Simulation summary

A neutral Cl vacancy defect (site 1 of 2) in Cl3IPdRb2 [#38] (28-atom cell) was studied in DFT-HSE06 (remark: doubtful), where its computed widest gap near the Fermi level equals 1.489 eV. Within r²SCAN+D3(BJ)-ATM, S-site Cl (next to 1 Hg and 3 Zn) in Cd2HgS6Zn3 [#156] (1 in 18) (remark: doubtful: it includes the strain energy of another functional's geometry) is found to have a substitution energy of 1.13 eV. Within DFT-PBEsol, Br6Cs2Mn [#225] is found to have a shear modulus (Hill average) of 6.34 GPa, a Young's modulus (Hill average) of 16.04 GPa, an elastic constant C11 of 17.55 GPa, an elastic constant C12 of 8.23 GPa, an elastic constant C44 of 7.80 GPa and a largest spin moment on one atom of 2.959 μB. Within MACE-MPA-0 (machine-learned potential), a (100)-oriented NiSiTa surface [#62] (9.2 Å film) is found to have a surface energy of 2.98 J/m2. Within r²SCAN+D3(BJ), HfTe18Ti5 [#1] is found to have a formation energy of -0.60 eV/atom. Within WC, a (110) film of AgAu2Nb (about 8 Å thick) is found to have a density of states within about 0.2 eV of the Fermi level of 0.848 states/eV per atom. Ag-site Zn in AgO4SrV [#11] (1 in 4) was studied in DFT-PBEsol (remark: doubtful), where its net spin moment of the cell equals 0.256 μB and its largest spin moment on one atom equals 0.046 μB. Within DFT-HSE06, Ga2Te5 [#87] is found to have a lattice constant a of 8.104 Å, a lattice constant c of 6.917 Å, a density of 5.684 g/cm³, a mean distance to the nearest neighbour of 2.700 Å and a mean distance from Ga to its 4 nearest neighbours of 2.648 Å. Measurements on it find a = 7.913, c = 6.848 Å (X-ray diffraction) and a density of 5.85 g/cm³ (tetragonal). Ta substituting for Hf (site 2 of 2) in Hf2ZrVN4 [R3m] (1 in 8) was studied in DFT-r2SCAN (remark: doubtful: it includes the strain energy of another functional's geometry), where its substitution energy equals 1.41 eV. Na2PtS2 [#71] was studied in DFT-PBEsol, where its computed band gap equals 0.62 eV. a (010)-oriented AuCsSe3 surface [#15] (13.1 Å film) was studied in r²SCAN+rVV10, where its surface energy equals 0.28 J/m2. a (100)-oriented CrHf2Si2 surface [#127] (12.8 Å film) was studied in PBEsol+DMFT, where its largest lasting moment of a d shell in the paramagnet equals 2.790 μB and its largest instantaneous moment of a d shell equals 3.243 μB. ordered Mg0.125Cd0.875Se0.5Te0.5 [#8] (middle pair) was studied in DFT-r2SCAN (remark: doubtful: the cells may differ in a second way, such as a distortion that only some of them made, so their differences needn't come from the stated change), where its interaction energy of the pair (negative for attraction) equals 0.103 eV. a (010)-oriented ordered Mg0.2Cd0.8Se0.2Te0.8 surface [#8] (6.8 Å film) was studied in DFT-r2SCAN, where its electron affinity equals 3.59 eV. Within DFT-r2SCAN, Ba substituting for Ca in CaNbRh [P4/nmm] (1 in 8) is found to have a density of states within about 0.4 eV of the Fermi level of 0.675 states/eV per atom. P-site Si in ferroelectric H2KO4P (1 in 4) was studied in DFT (LDA), where its net spin moment of the cell equals 1 μB and its largest spin moment on one atom equals 0.268 μB. Within DFT-r2SCAN, a (110)-oriented Fe4Hf5Mn surface [#123] (6.6 Å film) is found to have a mean distance to the nearest neighbour of 2.677 Å, a distance between the film's outermost nuclei of 4.618 Å and a shortest distance between two atoms of 2.633 Å. Within r²SCAN+rVV10, Sb-site Fe (site 2 of 3) in hexagonal Sb2Te (1 in 24) (remark: doubtful) is found to have a density of states within about 0.4 eV of the Fermi level of 0.183 states/eV per atom and a spin polarisation near the Fermi level of -11.36 %. Hg substituting for Na in NaTlO2 [P63/mmc] (1 in 8) was studied in DFT-HSE06, where its substitution energy equals 3.02 eV. C substituting for O in ZrSiO4 [I41/amd] (1 in 24) was studied in WC, where its net spin moment of the cell equals 2 μB and its largest spin moment on one atom equals 1.160 μB. a (110)-oriented FePd3Ti4 surface [#123] (6.0 Å film) was studied in DFT-PBEsol, where its density of states within about 0.2 eV of the Fermi level equals 1.058 states/eV per atom. Fe5Ge [#164] was studied in PBEsol+DMFT, where its largest lasting moment of a d shell in the paramagnet equals 2.264 μB and its largest instantaneous moment of a d shell equals 2.567 μB. Within DFT-r2SCAN, Fe2K2O5Rb4 [#8] is found to have a computed widest gap near the Fermi level of 1.959 eV and a computed gap between filled and empty levels of 1.959 eV. SrCr4Se8 [R-3m] was studied in DFT-PBEsol, where its lattice constant a equals 7.053 Å and its lattice constant c equals 21.92 Å. Within DFT-r2SCAN, Sn-site Ga in ordered CdSn0.5Si0.5O3 [#146] (1 in 4) is found to have a computed widest gap near the Fermi level of 2.245 eV and a computed gap between filled and empty levels of 0.000 eV. The (110) surface of NaCaCoH6 [F-43m] (7.3 Å film) was studied in SevenNet-0 (machine-learned potential), where its surface energy equals 0.39 J/m2. Lu-site Sr (site 2 of 3) in La2Lu3O9Y [#156] (1 in 9) was studied in DFT-r2SCAN, where its net spin moment of the cell equals 1 μB and its largest spin moment on one atom equals 0.174 μB. Within DD-RSH-CAM, vanadium-site As in shcherbinaite (O5V2) (12.5% As) is found to have a computed widest gap near the Fermi level of 4.175 eV and a computed gap between filled and empty levels of 4.175 eV. As measured, undoped O5V2 (Pmmn) has a band gap of 2.3 eV. Within DFT-r2SCAN, a sheet of SeTeZr is found to have a lattice constant a of 3.926 Å, a lattice constant b of 6.784 Å and a height between the outermost atoms of 3.602 Å. OSn [#29] was studied in rev-vdW-DF2, where its formation energy equals -1.43 eV/atom. In experiments on OSn (P4/nmm), the formation enthalpy is -286 kJ/mol (298 K). Within DD-r²SCANH, a neutral Ni-on-Mg antisite (site 1 of 3) in Mg5Ni3O8 [#166] (32-atom cell) is found to have a computed widest gap near the Fermi level of 5.928 eV, a computed gap between filled and empty levels of 5.928 eV, a net spin moment of the cell of 14 μB and a largest spin moment on one atom of 1.729 μB. Within MS-B86bl, In-site Pb (next to 8 In and 4 Y) in In6ScY [#123] (1 in 24) is found to have a density of states within about 0.4 eV of the Fermi level of 0.420 states/eV per atom.